Calculated properties

formula, space group, functional, result, lab value
NaTi₂O₄, Pnma, r2SCAN+U, plasma frequency ωp 1.66 eV; root-mean-square Fermi velocity 2.71 ×10⁵ m/s; ρ·λ 48.0 ×10⁻¹⁶ Ω m²; lowest Drude plasma frequency 0.18 eV; maximum plasma frequency 2.87 eV; product of resistivity and electron mean free path along the most favourable axis 16.1 ×10⁻¹⁶ Ω m², -
LiLa₄Cd₃, I4/mmm, DFT (r2SCAN), formation energy -0.28 eV/atom, -
AlB2-type zirconium diboride, -, DFT (r2SCAN), R(450 nm) 49 %; R(550 nm) 53 %; R(633 nm) 53 %; R(650 nm) 54 %, -
Ba₃Zn₆Si₄TeO₂₀, C2/m, DFT (r2SCAN), pressure derivative of the band gap 30.6 meV/GPa; theoretical volume deformation potential of the band gap aV -3.34 eV; theoretical direct-gap volume deformation potential aV -3.39 eV; B 109 GPa, -
Ra₂AmSbO₆, R3̄m, hybrid DFT (HSE06), theoretical direct gap Eg^dir 2.71 eV, -
Fe2NiSi, I4/mmm, DFT (r2SCAN), ρλ along the worst axis 10.8 ×10⁻¹⁶ Ω m²; degree of spin polarization of the current 52 %, -
Sr₂(OH)₂ICl, P3m1, DFT (r2SCAN), formation energy -2.18 eV/atom, -
wurtzite cadmium(II) oxide, -, DFT (r2SCAN), atomic volume 16.2 Å³/atom, CdO (Fm-3m): volume = 12.94 Å³/atom (diffraction)